Simulation summary

Q: What does WC give for orthorhombic Hf₂TiNb₂N₅ [Immm, #71]?
A: The calculated energy band gap is 0.00 eV.

Task: estimate the GFN1-xTB (tight binding) result for trigonal WMo₃S₆Se₂ [P3m1, #156] (under biaxial strain of +2% in the (0001) plane) (remark: doubtful: it relaxed to a cell whose proportions differ from the given one's by over 8%).
Answer: calculated energy band gap 0.00 eV

Q: What does LDA (VWN) give for ZrCl [R-3m]?
A: The calculated energy band gap is 0.00 eV.

Task: estimate the HSE06@PBE result for an isolated sheet of ordered Sn₀.₅Ge₀.₅S₂.
Answer: calculated energy band gap 1.75 eV

Task: estimate the PBE result for monoclinic ordered Sc₀.₅Ga₀.₅N [C2/m, #12].
Answer: calculated energy band gap 1.20 eV

Q: What does HSEsol give for rhombohedral Cd₄ZnSe₄Te [R3m, #160] (+2% [0001] uniaxial strain)?
A: The calculated energy band gap is 0.49 eV.

Q: What does HSE06 give for Hf2Sn3O10 [Cmmm]?
A: The calculated energy band gap is 3.88 eV.

Q: What does GFN1-xTB (tight binding) give for monoclinic SnSiGe₈C₂ [Cm, #8]?
A: The calculated energy band gap is 0.00 eV.

Q: What does HSE06 give for a sheet of TiSnS4?
A: The calculated energy band gap is 0.84 eV.

Task: estimate the HSE06@PBE result for hexagonal cadmium(II) sulfide (CdS) [P6₃mc, #186] (same cell size and shape as CdSe).
Answer: calculated energy band gap 1.76 eV
In the lab, unstrained CdS (hexagonal, P63mc) shows a band gap of 2.42 eV.

Task: estimate the HSEsol result for orthorhombic PNbO₄ [Cmcm, #63].
Answer: calculated energy band gap 0.00 eV

Q: What does HSE06 give for trigonal Cu₂AlGaO₄ [P-3m1, #164]?
A: The calculated energy band gap is 2.88 eV.
In experiments on CuAl0.5Ga0.5O2 (alloy, R-3m), the band gap is 2.84 eV (optical absorption).

Q: What does PBE0@PBE give for rhombohedral ordered In₁.₅Al₀.₅O₃ [R3, #146] (+1.5% [1-100] uniaxial strain)?
A: The calculated energy band gap is 3.98 eV.

Task: estimate the PBE+D3(BJ) result for trigonal ordered SnS₀.₅Se₁.₅ [P3m1, #156].
Answer: calculated energy band gap 0.53 eV

Task: estimate the GW (G0W0@PBEsol) result for wurtzite gallium(III) phosphide.
Answer: calculated energy band gap 2.00 eV
As measured, GaP (P63mc) has a band gap of 2.19 eV (nanostructure, film, 10 K, photoluminescence excitation).

Q: What does LDA give for tetragonal Hf₂Li [I4/mmm, #139] (same cell size and shape as Hf₂Ag)?
A: The calculated energy band gap is 0.00 eV.

Q: What does HSEsol give for CdSb4 [P21/c]?
A: The calculated energy band gap is 0.00 eV.

Q: What does PBEsol give for an isolated sheet of ordered Hf₀.₅Zr₀.₅S₂ (uniaxial strain of +0.8% parallel to the shortest primitive vector)?
A: The calculated energy band gap is 1.02 eV.

Task: estimate the PBEsol result for tetragonal KAgO [I4/mmm, #139] (under +1.5% shear between [110] and [001]).
Answer: calculated energy band gap 1.54 eV

Q: What does GW (G0W0@PBE) give for Al2AsSb [Pmn21] (-1.5% uniaxial strain along [010])?
A: The calculated energy band gap is 1.33 eV.

Q: What does HSE06@PBE give for chalcopyrite zinc germanium arsenide [I-42d, #122] (under biaxial strain of -1.5% in the (110) plane)?
A: The calculated energy band gap is 1.00 eV.
As measured, unstrained ZnGeAs2 (chalcopyrite, I-42d) has a band gap of 1.15 eV (300 K).

Q: What does LDA give for monoclinic V₂SSeTe₂ [Cm, #8]?
A: The calculated energy band gap is 0.00 eV.

Q: What does RPBE give for trigonal In₂GaAlN₄ [P3m1, #156] (under 3 GPa pressure)?
A: The calculated energy band gap is 0.66 eV.

Q: What does PBEsol give for hexagonal BaAu₅ [P6/mmm, #191] (+1.5% [1-100] uniaxial strain)?
A: The calculated energy band gap is 0.00 eV.
When unstrained BaAu5 (P6/mmm) is measured, the band gap is 0 eV (a metal, no gap).

Q: What does HSEsol give for α-TiNBr [Pmmn] (-0.75% biaxial strain in the (001) plane)?
A: The calculated energy band gap is 1.52 eV.

Q: What does HSE03 give for trigonal ordered Ga₀.₅In₀.₅P [P3m1, #156]?
A: The calculated energy band gap is 1.31 eV.
As measured, Ga0.5In0.5P (alloy, F-43m) has a band gap of 1.9 eV (295 K).

Task: estimate the r2SCAN result for rhombohedral LaRuFe₂O₆ [R3, #146].
Answer: calculated energy band gap 0.21 eV

Q: What does HSE06@PBE give for Li2Ba2Mg2O5 [P-3m1]?
A: The calculated energy band gap is 3.28 eV.

Task: estimate the PBEsol result for tetragonal ZrSF₂ [P4/mmm, #123].
Answer: calculated energy band gap 1.20 eV

Task: estimate the HSE06 result for Sr3HfTi2O9 [P-3m1] (+1.5% biaxial strain in the (0001) plane).
Answer: calculated energy band gap 3.63 eV

Task: estimate the vdW-DF result for orthorhombic RhCu₃ [Cmme, #67].
Answer: calculated energy band gap 0.00 eV

Task: estimate the BLYP result for tetragonal NaLaHf₂O₆ [I-42m, #121].
Answer: calculated energy band gap 3.66 eV